DFT results

Formula, Symmetry, Case, Theory, Remark, Result, measured
yttrium monoselenide, Fm-3m, same cell size and shape as YS, PET-OMat-S (machine-learned potential), -, compression modulus 132 GPa, "YSe (Fm-3m): bulk modulus 82 GPa (powder, high-pressure energy-dispersive XRD)"
Ge2OF5, C2/m, -, PBEsol, -, mass per unit volume 4.718 g cm⁻³; mean nearest-neighbour (NN) spacing 1.845 Å; length of lattice vector a 8.484 Å; b-axis lattice constant 6.210 Å; c lattice constant 7.639 Å; cell angle beta (conventional cell) 116.3 degrees, -
Ga4TeSeS2, Pm, -, rSCAN, -, hole effective mass (harmonic mean over directions) 0.695 mₑ, -
AlBN2, R3, -, r²SCAN+D4, -, electron effective mass m* 0.53 mₑ, -
VLiF5, C2/c, moments aligned ferromagnetically, PBEsol, doubtful, highest spin moment of any atom 0.941 μ_B, -
NbZrCN, P4/mmm, "(001) in-plane biaxial strain of +3.6%, no out-of-plane cell relaxation", LDA, -, electronic density of states near the Fermi level (within about 0.2 eV) 0.386 states/eV per atom; avg. Fermi velocity v_F 7.487 10⁵ m/s, -
VLi2Se2, P-4m2, ordered P-4m2 structure with 67% unlike-atom pairs, PBE, -, magnetic moment 0.60 Bohr magnetons per atom, -
Sn2LaRbS6, P4/mmm, -, PBE, -, electronic density of states near the Fermi level (within about 0.2 eV) 0.169 states/eV per atom, -
SiGe5N8, Pm, under biaxial strain of +1.5% in the (001) plane, PBEsol, -, volume per atom 12.2 Å^3/atom, -
MoTaS2Se2, P3m1, "(0001) in-plane biaxial strain of -4.5%, no out-of-plane cell relaxation", LDA, -, electronic density of states near the Fermi level (within about 0.2 eV) 0.507 states/eV per atom, -
TiSi4C5, I-4m2, -, vdW-DF-C09, -, enthalpy of formation -0.17 eV/atom, -
Zn5S4Se, R3m, -, Stillinger-Weber (force field), -, volume per atom 20.4 Å^3/atom, -
In2Ti3Zr3C2, Pmmm, -, LDA, -, volume per atom 16.3 Å^3/atom, -
SnGeSb4Se8, P1, -, SevenNet-l3i5+D3(BJ) (machine-learned potential), -, enthalpy of formation -0.24 eV/atom, -
CdI2-type platinum diselenide, -, -, PBE+D3(BJ), -, single-crystal elastic constant C33 61.68 GPa; single-crystal elastic constant C44 45.07 GPa, "PtSe2 (layered, P-3m1): C33 31.8 GPa (film, low-frequency Raman and coherent phonon spectroscopy)"
Sn4SSe3, P-1, -, rVV10, "doubtful: the k-mesh, or the interpolation on it, may be too coarse", mass per unit volume 5.561 g cm⁻³; mean nearest-neighbour (NN) spacing 2.944 Å; length of lattice vector a 6.026 Å; b-axis lattice constant 6.026 Å; c lattice constant 12.94 Å, -
Si2SnGe, P-4m2, -, LAK, -, enthalpy of formation 0.15 eV/atom, -
α-germanium nitride, -, -, PBEsol+D3(BJ), -, average ε_∞ 4.963, -
GaB5N4As2, P3m1, at 8 GPa, GFN1-xTB (tight binding), -, electronic density of states near the Fermi level (within about 0.4 eV) 0.098 states/eV per atom, -
GaIn2As3, P3m1, -, PBEsol, -, volume per atom 26.4 Å^3/atom, -
PtNiSi2, Pmn21, Pm order with 100% unlike pairs, r2SCAN, doubtful: it includes the strain energy of another functional's geometry, energy difference ΔE with respect to the Pmc21 ordered configuration 13.16 meV per atom, -
GeSi3O8, C2/m, +1% uniaxial strain along [001], PBE, -, hole effective mass (harmonic mean over directions) 1.305 mₑ, -
Hg2SeTe, R3m, -, PBEsol, -, volume per atom 31.8 Å^3/atom, -
silicon carbide, P-6m2, "(0001) in-plane biaxial strain of +3.6%, no out-of-plane cell relaxation", LDA, -, electron effective mass m* 0.32 mₑ, unstrained SiC (phase not stated): electron mass 0.6 m_e (mean value)
antifluorite rubidium monoxide, Fm-3m, -, rev-vdW-DF2, -, volume per atom 26.1 Å^3/atom, volume 25.52 Å³/atom (diffraction)
ZrSnSe4, I-4, under biaxial strain of +2% in the (001) plane, PBE, -, calculated minimum direct band gap 1.088 eV, -
Cd2SeTe, R-3m, -1.2% biaxial strain in the (0001) plane, PBEsol, -, strain perpendicular to the (0001) plane 1.256 %, -
AuCrS2, P-3m1, on the lattice of AuCrSe2, r2SCAN, -, magnetic moment 0.75 Bohr magnetons per atom, -
Ru3TaN4, P-3m1, -, PBE, doubtful, highest spin moment of any atom 0.223 μ_B, -
Sn3SiGe4, Cm, under biaxial strain of -1% in the (001) plane, MACE-MPA-0 (machine-learned potential), -, total energy per atom referenced to zero strain 1.408 meV per atom; mean biaxial stress (tension positive) -0.839 GPa, -
Au2Sc, P6/mmm, external pressure of 3 GPa, PBEsol, -, lowest Γ-point phonon frequency excluding acoustic modes (imaginary reported as negative) 36.05 cm⁻¹, -
AgBaAs, P63/mmc, under biaxial strain of +1.5% in the (10-10) plane, MACE-MPA-0 (machine-learned potential), -, volume per atom 28.9 Å^3/atom, unstrained AgBaAs (P63/mmc): volume 27.32 Å³/atom (diffraction)